DFT results

With LDA, we obtain for CGe₃Si₂ (No. 119) an electronic density of states near the Fermi level (within about 0.2 eV) of 0.039 states/eV per atom.

With SOGGA, we obtain for AlGa₂Ni₂ (No. 164) (-0.5% biaxial strain in the (0001) plane) a mean atomic volume of 13.2 A^3/atom.

With r²SCAN, we obtain for Ca₂HgO₆Zn₃ (No. 156) a computed band-gap energy of 0.44 eV.

With PBEsol, we obtain for K3ZnF6 (P-1) (+3% biaxial strain in the (001) plane) (remark: doubtful: a missing or small moment may come from starting with too little spin, or none) an electronic density of states near the Fermi level (within about 0.2 eV) of 1.010 states/eV per atom.

Calculations on WCo2 (Immm) with AM05 yield a total magnetic moment per atom of 0.25 μ_B/atom.

Calculations on PdPtRuTa (No. 47) with RPA@r2SCAN yield an E_f of -0.50 eV per atom.

Calculations on Ni2AgGa (I4/mmm) with PET-OMat-S (machine-learned potential) (remark: without LO-TO splitting) yield a highest Γ-point phonon frequency of 240 1/cm.

With PBEsol, we obtain for In₃N₆Sc₂Y (No. 156) a Θ_D (elastic) of 569.7 K.

Calculations on Cu₂MgSe₃SnTe (No. 8) with HSEsol+SOC yield an electron band mass of 0.12 mₑ.

With PBEsol, we obtain for NbSc₂Zn (No. 123) a bulk modulus K of 92 GPa.

Calculations on Mg2Hg3S4Se (R3m) with r²SCAN yield an orientationally averaged effective hole mass (harmonic average) of 0.287 mₑ.

With BEEF-vdW, we obtain for F₆Fr₃La (No. 87) an electron band mass of 0.46 mₑ.

Calculations on Pb2HgSSe2 (Imm2) with HSE06 yield an E_f of -0.40 eV per atom.

Calculations on ScPO4 (Cmmm) with PBEsol yield a mean atomic volume of 9.5 A^3/atom. Experiment gives ScPO4 (I41/amd) a volume of 10.43 Å³/atom (diffraction).

Calculations on ordered BeBr₁.₅I₀.₅ (No. 8) (on the lattice of Be2Cl3I) with PET-MAD-S 1.6+D3(BJ) (machine-learned potential) (remark: without LO-TO splitting) yield a highest Γ-point phonon frequency of 590 1/cm.

Calculations on zinc-blende SiGe (F-43m) with GFN1-xTB (tight binding) yield a mean atomic volume of 23.1 A^3/atom.

With r²SCAN, we obtain for CN₃Nb₂V₂ (No. 38) an electron-phonon resistivity at 300 K of 32.6 micro-ohm cm.

Calculations on CdHfO₃ (No. 148) with r²SCAN yield a mean atomic volume of 13.1 A^3/atom.

With HSE06, we obtain for AsBiCaO₆ (No. 149) (+1% biaxial strain in the (11-20) plane, other dimensions held) a computed smallest direct gap of 3.304 eV.

Calculations on BrCl₃I₈ (No. 1) with rVV10 (remark: doubtful) yield an orientationally averaged effective hole mass (harmonic average) of 1.965 mₑ.

Calculations on Nb₃W₅ (No. 229) with optB86b-vdW yield a mean atomic volume of 16.5 A^3/atom.

Calculations on Ir₂VZn (No. 123) with r²SCAN yield an E_f of -0.46 eV per atom.

Calculations on AlAsPTl (No. 115) with r²SCAN yield a mean atomic volume of 25.0 A^3/atom.

Calculations on ordered Hf₁.₅Zr₀.₅Rh (No. 99) with HISS yield a computed band-gap energy of 0.00 eV.

Calculations on β-HgS (F-43m) (-0.5% uniaxial strain along [001]) with HSE06 yield a mean atomic volume of 26.0 A^3/atom. Measurements on unstrained HgS (F-43m) find a volume of 25.05 Å³/atom (diffraction).

Calculations on Hf₂S₅SeTi (No. 8) with rVV10 yield a mean atomic volume of 22.3 A^3/atom.

With LDA, we obtain for GeN₂Sr (No. 122) an E_f of -0.91 eV per atom.

Calculations on La5YCl6 (Cm) with LDA yield an electronic density of states near the Fermi level (within about 0.4 eV) of 0.934 states/eV per atom.

Calculations on PtS (No. 131) (+1.5% shear strain between [110] and [001]) with GFN1-xTB (tight binding) (remark: doubtful: it relaxed to a cell whose proportions differ from the given one's by over 8%) yield a min. optical phonon freq. at Γ (imag. as negative) of 75.96 1/cm.

Calculations on Cr3Si-type Nb₃Rh (-0.5% uniaxial strain along [110]) with r²SCAN yield an electronic density of states near the Fermi level (within about 0.2 eV) of 0.660 states/eV per atom, a strain-induced change in total energy of 0.289 meV/atom and an axial stress under uniaxial loading (tensile positive) of -1.077 GPa.

With TM, we obtain for As₂Ba₃H₃SbZn₃ (No. 146) (remark: doubtful: the cell isn't fully relaxed) an E_f of -0.74 eV per atom.

Calculations on Ba₃MoO₆ (No. 12) with AM05 yield an orientationally averaged effective hole mass (harmonic average) of 1.840 mₑ.